Simulation summary

## AlAs$_{2}$Ga (P2$_{1}$/m, no. 11), on the lattice of GaAlP2
MS2 results
calculated band gap: 0.43 eV

## Ca$_{2}$Si$_{3}$ (Immm, no. 71)
HISS results
calculated band gap: 0.00 eV

## Y3ScC2Te2 (P3m1), on the lattice of Y3ScC2Se2
HSE06 results
calculated band gap: 0.00 eV

## Y3B2 (R-3m)
HSE06+D3(BJ) results
calculated band gap: 0.00 eV

## MgPbAsP (I212121)
PBEsol results
remark: doubtful: the gap is so narrow that the bands may be crossed or inverted
calculated band gap: 0.14 eV

## Co$_{4}$Cs$_{2}$SSe$_{3}$ (Amm2, no. 38)
HSE06 results
calculated band gap: 0.00 eV

## SSe$_{3}$Sn$_{2}$Zn$_{2}$ (R3m, no. 160)
GW (G0W0 from r2SCAN) results
calculated band gap: 0.92 eV

## NbS$_{3}$Te$_{3}$Zr$_{2}$ (Cm, no. 8)
HSE06+D3(BJ) results
calculated band gap: 0.00 eV

## Au$_{2}$C$_{2}$N$_{2}$OS (Pm, no. 6), +3% biaxial strain in the (001) plane, other dimensions held
TPSSh results
calculated band gap: 2.79 eV

## Cs2Al2P2S (C2/m)
TM results
calculated band gap: 1.77 eV

## GaO$_{4}$Ta (C2/m, no. 12), on the lattice of InTaO4
DD-PBE0 results
calculated band gap: 5.66 eV
measured: unstrained GaO4Ta (P2/c): band gap = 4.61 eV (powder, diffuse reflectance)

## Cu$_{2}$In (Cmcm, no. 63), +0.5% biaxial strain in the (001) plane
r2SCAN+D3(BJ)-ATM results
calculated band gap: 0.00 eV

## Ag$_{2}$AlIn (R3m, no. 160)
r2SCAN results
calculated band gap: 0.00 eV

## Ga$_{2}$LaSc (P4/mmm, no. 123)
optB88-vdW results
calculated band gap: 0.00 eV

## SrCaF4 (R-3m)
mBJ results
calculated band gap: 10.24 eV

## V2TaMoSi4 (Pmm2)
HISS results
calculated band gap: 0.00 eV